Calculated properties

We ran HSEsol on α-Si3N4 (P31c) (at 6 GPa) and found that its computed lowest direct bandgap is 6.070 eV. Experiment gives Si3N4 (P31c) at ambient pressure an optical gap of 5.6 eV (powder, diffuse reflectance edge).